DFT results

Task: estimate the GFN1-xTB (tight binding) result for Ga4PAs3 [Amm2].
Answer: shear modulus (Hill average) 30.28 GPa, Young's modulus (Hill average) 77.76 GPa, Poisson's ratio (Hill average) 0.284, Vickers hardness (empirical estimate) 4.572 GPa, longitudinal speed of sound in a polycrystal 4.622 km/s and transverse speed of sound in a polycrystal 2.538 km/s

Q: What does MACE-MPA-0 (machine-learned potential) give for AgCd$_2$CCl [P4/mmm]?
A: The shear modulus (Hill average) is 22.60 GPa, the Young's modulus (Hill average) is 60.97 GPa, the elastic constant C11 is 103.9 GPa, the elastic constant C12 is 45.70 GPa, the elastic constant C13 is 46.91 GPa and the elastic constant C33 is 119.1 GPa.

Task: estimate the PET-OMAD-S+D3(BJ) (machine-learned potential) result for In$_2$SeS [P$\bar{6}$m2].
Answer: shear modulus (Hill average) 18.14 GPa, Young's modulus (Hill average) 46.96 GPa, elastic constant C11 73.53 GPa, elastic constant C12 30.90 GPa, elastic constant C13 19.45 GPa and elastic constant C33 60.06 GPa

Q: What does MACE-MPA-0 (machine-learned potential) give for RuNi3Si8 [R-3m]?
A: The shear modulus (Hill average) is 35.67 GPa, the Young's modulus (Hill average) is 99.51 GPa, the elastic constant C11 is 194.0 GPa, the elastic constant C12 is 132.0 GPa, the elastic constant C13 is 133.6 GPa and the elastic constant C33 is 244.4 GPa.

Task: estimate the GFN1-xTB (tight binding) result for GeSi3 [Fmm2].
Answer: shear modulus (Hill average) 31.56 GPa and Young's modulus (Hill average) 83.04 GPa

Experiment gives CdS (P63mc) a shear modulus of 15 GPa and a Young's modulus of 45 GPa.
Task: estimate the BLYP result for zinc-blende CdS [F-43m].
Answer: shear modulus (Hill average) 17.71 GPa, Young's modulus (Hill average) 47.13 GPa, elastic constant C11 60.21 GPa, elastic constant C12 39.51 GPa and elastic constant C44 25.37 GPa

Q: What does PET-OMAD-S (machine-learned potential) give for Mg$_4$AlSb [R$\bar{3}$m]?
A: The shear modulus (Hill average) is 25.02 GPa, the Young's modulus (Hill average) is 62.28 GPa, the elastic constant C11 is 74.03 GPa, the elastic constant C12 is 22.89 GPa, the elastic constant C13 is 23.91 GPa and the elastic constant C33 is 76.33 GPa.

In the lab, TiO2 (P42/mnm) shows a shear modulus of 111.5 GPa (rutile, polycrystal, 298 K), a Young's modulus of 283 GPa (rutile, ceramic), a C11 of 269 GPa (rutile, 298 K), a C12 of 176 GPa (rutile, single crystal, 293 K) and a C13 of 147 GPa (single crystal, 300 K).
Task: estimate the DFT-PBEsol result for rutile TiO2 [P42/mnm].
Answer: shear modulus (Hill average) 110.1 GPa, Young's modulus (Hill average) 284.4 GPa, elastic constant C11 275.0 GPa, elastic constant C12 197.6 GPa and elastic constant C13 160.8 GPa

Q: What does MACE-MPA-0 (machine-learned potential) give for LiCuBi$_2$S$_6$ [R3]?
A: The shear modulus (Hill average) is 12.91 GPa, the Young's modulus (Hill average) is 36.03 GPa, the elastic constant C11 is 79.90 GPa, the elastic constant C12 is 48.43 GPa, the elastic constant C13 is 45.11 GPa and the elastic constant C33 is 77.71 GPa.

Task: estimate the MACE-MPA-0 (machine-learned potential) result for B2 CoFe [Pm$\bar{3}$m].
Answer: shear modulus (Hill average) 111.8 GPa, Young's modulus (Hill average) 285.3 GPa, elastic constant C11 312.1 GPa, elastic constant C12 162.6 GPa, elastic constant C44 146.3 GPa and Poisson's ratio (Hill average) 0.276

Task: estimate the DFT-PBE result for Ba$_2$LaSbO$_6$ [Fm$\bar{3}$m].
Answer: shear modulus (Hill average) 53.00 GPa, Young's modulus (Hill average) 138.4 GPa, elastic constant C11 230.0 GPa, elastic constant C12 62.83 GPa and elastic constant C44 38.73 GPa

Q: What does DFT-PBEsol give for Ga$_6$P$_2$AsSb$_3$ [Pmm2]?
A: The shear modulus (Hill average) is 37.58 GPa, the Young's modulus (Hill average) is 94.11 GPa, the Poisson's ratio (Hill average) is 0.252, the Vickers hardness (empirical estimate) is 5.674 GPa, the longitudinal speed of sound in a polycrystal is 4.673 km/s and the transverse speed of sound in a polycrystal is 2.690 km/s.